Calculations on BN (Fmm2, orthorhombic) with PBE0@PBE yield a calculated lowest direct bandgap of 6.631 eV. When BN (hexagonal (layered), P63/mmc) is measured, the smallest direct gap is 6.42 eV (film, 300 K, photocurrent excitation spectroscopy).